Calculated properties

We ran DFT-r2SCAN on Ga$_4$C$_3$ in R-3m and found that its c$_{33}$ is 248.1 GPa, its c$_{44}$ is 95.61 GPa, its isotropic Poisson ratio (VRH) is 0.210, its isotropic aggregate V$_P$ is 6.905 km/s, its shear sound speed (polycrystalline) is 4.185 km/s and its θ$_D$^el is 595.5 K.
When PbBiPO$_6$ in P312 (lattice fixed to that of BaBiPO$_6$) is calculated with DFT-r2SCAN, the c$_{33}$ is 96.46 GPa, the c$_{44}$ is 20.63 GPa, the isotropic Poisson ratio (VRH) is 0.330, the isotropic aggregate V$_P$ is 4.238 km/s, the shear sound speed (polycrystalline) is 2.133 km/s and the θ$_D$^el is 291.2 K.
We ran DFT-PBEsol on Sc$_2$BiSbO$_6$ in R3 and found that its c$_{33}$ is 92.84 GPa, its c$_{44}$ is 31.61 GPa, its isotropic Poisson ratio (VRH) is 0.268, its isotropic aggregate V$_P$ is 4.308 km/s, its shear sound speed (polycrystalline) is 2.425 km/s and its θ$_D$^el is 335.7 K.
We ran DFT-r2SCAN on KIrS2 in P-3m1 and found that its c$_{33}$ is 116.0 GPa, its c$_{44}$ is 33.79 GPa, its isotropic Poisson ratio (VRH) is 0.265, its isotropic aggregate V$_P$ is 4.764 km/s, its shear sound speed (polycrystalline) is 2.692 km/s and its θ$_D$^el is 326.6 K.
We ran DFT-PBEsol on TiNb$_2$WC$_4$ in R3m and found that its c$_{33}$ is 554.9 GPa, its c$_{44}$ is 246.7 GPa, its isotropic Poisson ratio (VRH) is 0.227, its isotropic aggregate V$_P$ is 8.156 km/s, its shear sound speed (polycrystalline) is 4.849 km/s and its θ$_D$^el is 729.3 K.
When Pd$_3$Se$_2$ in R32 is calculated with DFT-PBEsol, the c$_{33}$ is 163.6 GPa, the c$_{44}$ is 36.19 GPa, the isotropic Poisson ratio (VRH) is 0.355, the isotropic aggregate V$_P$ is 4.230 km/s, the shear sound speed (polycrystalline) is 2.004 km/s and the θ$_D$^el is 254.6 K.
We ran DFT-PBEsol on Sr$_2$Ag$_2$PtO$_2$Se$_2$ in I4/mmm and found that its c$_{33}$ is 79.56 GPa, its c$_{44}$ is 24.74 GPa, its isotropic Poisson ratio (VRH) is 0.335, its isotropic aggregate V$_P$ is 3.927 km/s, its shear sound speed (polycrystalline) is 1.956 km/s and its θ$_D$^el is 247.3 K.
We ran BEEF-vdW on gallium(III) oxide in P6$_3$/mmc and found that its c$_{33}$ is 295.1 GPa, its c$_{44}$ is 89.25 GPa, its isotropic Poisson ratio (VRH) is 0.346, its isotropic aggregate V$_P$ is 6.681 km/s, its shear sound speed (polycrystalline) is 3.245 km/s and its θ$_D$^el is 492.1 K. Experiment gives Ga2O3 (C2/m) a Poisson's ratio of 0.31 (single crystal, resonant ultrasound spectroscopy) and a Debye temperature of 738 K.
We ran DFT-PBEsol on Ti$_3$GaN$_2$ in P6$_3$/mmc and found that its c$_{33}$ is 334.1 GPa, its c$_{44}$ is 142.6 GPa, its isotropic Poisson ratio (VRH) is 0.226, its isotropic aggregate V$_P$ is 7.995 km/s, its shear sound speed (polycrystalline) is 4.756 km/s and its θ$_D$^el is 693.7 K.
When ZrPd$_5$Zn in P4/mmm is calculated with DFT-PBEsol (remark: doubtful), the c$_{33}$ is 199.2 GPa.
When delafossite silver aluminate in R-3m is calculated with DFT-PBEsol, the c$_{33}$ is 498.9 GPa, the c$_{44}$ is 19.97 GPa and the isotropic Poisson ratio (VRH) is 0.334.
When CsNa$_2$TaSe$_4$ in I-42m is calculated with DFT-PBEsol, the c$_{33}$ is 24.39 GPa, the c$_{44}$ is 4.55 GPa, the isotropic Poisson ratio (VRH) is 0.354, the isotropic aggregate V$_P$ is 2.510 km/s, the shear sound speed (polycrystalline) is 1.192 km/s and the θ$_D$^el is 125.3 K.
When BaSnV$_2$O$_8$ in P-3m1 (lattice fixed to that of BaTiV$_2$O$_8$) is calculated with DFT-PBEsol, the c$_{33}$ is 128.8 GPa, the c$_{44}$ is 22.94 GPa, the isotropic Poisson ratio (VRH) is 0.369, the isotropic aggregate V$_P$ is 5.409 km/s, the shear sound speed (polycrystalline) is 2.463 km/s and the θ$_D$^el is 332.6 K.
When Li3VSSe3 in R3m is calculated with DFT-PBEsol, the c$_{33}$ is 14.82 GPa, the c$_{44}$ is 9.55 GPa, the isotropic aggregate V$_P$ is 2.600 km/s, the shear sound speed (polycrystalline) is 1.358 km/s and the θ$_D$^el is 149.7 K.
When Ga2B2As3Sb in P3m1 is calculated with DFT-HSE06, the c$_{33}$ is 230.7 GPa, the c$_{44}$ is 44.71 GPa, the isotropic Poisson ratio (VRH) is 0.265, the hardness (Vickers, empirical estimate) is 7.033 GPa, the isotropic aggregate V$_P$ is 5.152 km/s and the shear sound speed (polycrystalline) is 2.914 km/s.
When Ba$_2$SnGeO$_6$ in P4/mmm is calculated with DFT-PBEsol, the c$_{33}$ is 277.9 GPa, the c$_{44}$ is 112.9 GPa, the isotropic Poisson ratio (VRH) is 0.223, the isotropic aggregate V$_P$ is 6.411 km/s, the shear sound speed (polycrystalline) is 3.827 km/s and the θ$_D$^el is 536.4 K.
When Ba6NiAg in P-31c is calculated with DFT-r2SCAN, the c$_{33}$ is 25.09 GPa, the c$_{44}$ is 5.43 GPa, the isotropic Poisson ratio (VRH) is 0.272, the isotropic aggregate V$_P$ is 2.237 km/s, the shear sound speed (polycrystalline) is 1.253 km/s and the θ$_D$^el is 111.2 K.
When In$_3$GaP$_4$ in I-42m is calculated with BEEF-vdW, the c$_{33}$ is 92.44 GPa, the c$_{44}$ is 45.37 GPa, the isotropic Poisson ratio (VRH) is 0.262, the hardness (Vickers, empirical estimate) is 5.238 GPa, the isotropic aggregate V$_P$ is 4.928 km/s and the shear sound speed (polycrystalline) is 2.797 km/s.
When Sr$_2$AuCuP$_2$ in P-6m2 is calculated with DFT-PBEsol, the c$_{33}$ is 93.69 GPa, the c$_{44}$ is 38.38 GPa, the isotropic Poisson ratio (VRH) is 0.255, the isotropic aggregate V$_P$ is 4.505 km/s, the shear sound speed (polycrystalline) is 2.582 km/s and the θ$_D$^el is 307.7 K.
We ran HISS on TaSnSe$_2$ in P6$_3$/mmc and found that its c$_{33}$ is 174.6 GPa, its c$_{44}$ is 10.79 GPa and its isotropic Poisson ratio (VRH) is 0.308.
When NiMoF$_6$ in R-3 is calculated with DFT-r2SCAN, the c$_{33}$ is 100.0 GPa, the c$_{44}$ is 47.76 GPa, the highest spin moment of any atom is 1.732 Bohr magnetons, the isotropic Poisson ratio (VRH) is 0.174, the isotropic aggregate V$_P$ is 4.106 km/s and the shear sound speed (polycrystalline) is 2.580 km/s.
We ran HSE06+D3 on CBrN in R3m and found that its c$_{33}$ is 68.18 GPa, its c$_{44}$ is 1.38 GPa and its isotropic Poisson ratio (VRH) is 0.275.
When CoNi2InSb in P-6m2 is calculated with DFT-PBEsol, the c$_{33}$ is 269.4 GPa, the c$_{44}$ is 54.31 GPa, the isotropic Poisson ratio (VRH) is 0.326, the isotropic aggregate V$_P$ is 4.973 km/s, the shear sound speed (polycrystalline) is 2.528 km/s and the θ$_D$^el is 341.5 K.
We ran DFT-PBEsol on Ru$_3$Ir$_2$Ni$_2$ in R-3m and found that its c$_{33}$ is 591.5 GPa, its c$_{44}$ is 149.8 GPa, its isotropic Poisson ratio (VRH) is 0.263, its isotropic aggregate V$_P$ is 6.124 km/s, its shear sound speed (polycrystalline) is 3.473 km/s and its θ$_D$^el is 490.4 K.
We ran DFT-PBEsol on Au$_4$In in I4/m and found that its c$_{33}$ is 166.8 GPa, its c$_{44}$ is 37.59 GPa, its isotropic Poisson ratio (VRH) is 0.429, its isotropic aggregate V$_P$ is 3.228 km/s, its shear sound speed (polycrystalline) is 1.141 km/s and its θ$_D$^el is 148.1 K.
We ran DFT-PBEsol on SiSn in P6$_3$mc and found that its c$_{33}$ is 130.9 GPa, its c$_{44}$ is 32.13 GPa, its isotropic Poisson ratio (VRH) is 0.243, its hardness (Vickers, empirical estimate) is 5.796 GPa, its isotropic aggregate V$_P$ is 4.996 km/s and its shear sound speed (polycrystalline) is 2.910 km/s.
We ran DFT-PBEsol on Sr$_4$Zn in I4/mmm and found that its c$_{33}$ is 27.72 GPa, its c$_{44}$ is 12.73 GPa, its isotropic Poisson ratio (VRH) is 0.224, its isotropic aggregate V$_P$ is 3.100 km/s, its shear sound speed (polycrystalline) is 1.849 km/s and its θ$_D$^el is 175.6 K.
When In$_2$S$_2$Se in R-3m is calculated with DFT (LDA), the c$_{33}$ is 49.21 GPa, the c$_{44}$ is 21.89 GPa and the isotropic Poisson ratio (VRH) is 0.266.
When Pt$_4$GeTe$_5$ in R-3m is calculated with DFT-PBEsol, the c$_{33}$ is 133.7 GPa, the c$_{44}$ is 72.63 GPa, the isotropic Poisson ratio (VRH) is 0.339, the isotropic aggregate V$_P$ is 3.776 km/s, the shear sound speed (polycrystalline) is 1.864 km/s and the θ$_D$^el is 223.9 K.
We ran DFT-HSE06 on CuGaSiTe$_4$ in I-4 (lattice fixed to that of CuInSiTe$_4$) and found that its c$_{33}$ is 38.71 GPa, its c$_{44}$ is 25.84 GPa, its isotropic Poisson ratio (VRH) is 0.218, its isotropic aggregate V$_P$ is 3.171 km/s, its shear sound speed (polycrystalline) is 1.903 km/s and its θ$_D$^el is 197.8 K.
When Ti2SiAsTe2 in P-4m2 is calculated with HSE06+D3(BJ), the c$_{33}$ is 66.18 GPa, the c$_{44}$ is 48.71 GPa and the isotropic Poisson ratio (VRH) is 0.201.
We ran DFT-HSE06 on α-niobium dioxide in I4$_1$/a and found that its c$_{33}$ is 409.7 GPa, its c$_{44}$ is 95.34 GPa, its isotropic Poisson ratio (VRH) is 0.319, its isotropic aggregate V$_P$ is 7.950 km/s, its shear sound speed (polycrystalline) is 4.096 km/s and its θ$_D$^el is 602.8 K. In experiments on NbO2 (I41/a), the C33 is 388 GPa (single crystal, 293 K), the C44 is 94 GPa (low-temperature phase (distorted rutile), at low temperature), the Poisson's ratio is 0.319 (tetragonal, 296 K, Hill average from single-crystal constants, ultrasonic pulse), the longitudinal speed of sound is 7.832 km/s (tetragonal, 296 K, Hill average from single-crystal constants, ultrasonic pulse), the transverse speed of sound is 4.041 km/s (tetragonal, 296 K, Hill average from single-crystal constants, ultrasonic pulse) and the Debye temperature is 591 K (single crystal, 295 K, from elastic constants, ultrasonic pulse transit times).